Calculated properties

Calculations on Ruddlesden-Popper Sr2TiO4 (space group I4/mmm) with SevenNet-0 (machine-learned potential) yield a volume of 14.0 Å³ per atom. In experiments on it, the volume is 13.58 Å³/atom (diffraction).
Calculations on HfO (space group P-62m) with GGA-PBEsol yield a volume of 12.3 Å³ per atom.
With r²SCAN, we obtain for LiYbPb (space group P-6m2) a volume of 24.7 Å³ per atom. As measured, it has a volume of 25.42 Å³/atom (293 K, diffraction).
With HSE06+D3(BJ), we obtain for NbPtS3Se (space group Pm) a volume of 18.0 Å³ per atom.
With r²SCAN, we obtain for CaNi2P4 (space group Fddd) a volume of 16.1 Å³ per atom.
Calculations on SrCaAl4Po8 (space group P422) with r²SCAN+rVV10 yield a volume of 34.8 Å³ per atom.
Calculations on TaNb3Ni2Si4 (space group Cm) with MACE-MPA-0 (machine-learned potential) yield a volume of 14.1 Å³ per atom.
Calculations on Au4Li2Pd (space group Immm) with HSE06 yield a volume of 16.1 Å³ per atom.
Calculations on Mg2Hg2SeTe3 (space group Pm) with LAK yield a volume of 34.3 Å³ per atom.
With PET-OMAD-S (machine-learned potential), we obtain for lithium tin bismuth telluride (LiSn3BiTe5) (space group R3m) a volume of 30.1 Å³ per atom.
Calculations on strontium platinum silicide (SrPt2Si) (space group P6222) with r²SCAN yield a volume of 20.3 Å³ per atom.
Calculations on TiAg2F8 (space group P-3m1) with mBEEF yield a volume of 14.2 Å³ per atom.
With PET-OMAD-S (machine-learned potential), we obtain for indium gallium aluminum phosphide (InGa2Al2P5) (space group I-4m2) a volume of 21.2 Å³ per atom.
Calculations on the Ti-Ir-Rh compound Ti2IrRh (space group Cmcm) with PET-MAD-S 1.6 (machine-learned potential) yield a volume of 15.4 Å³ per atom.
Calculations on strontium calcium sulfide (Sr3CaS4) (space group P4/mmm) with MACE-MPA-0 (machine-learned potential) yield a volume of 26.8 Å³ per atom.
Calculations on ruthenium oxide (RuO3) (space group P6322) with MACE-MPA-0 (machine-learned potential) yield a volume of 11.1 Å³ per atom.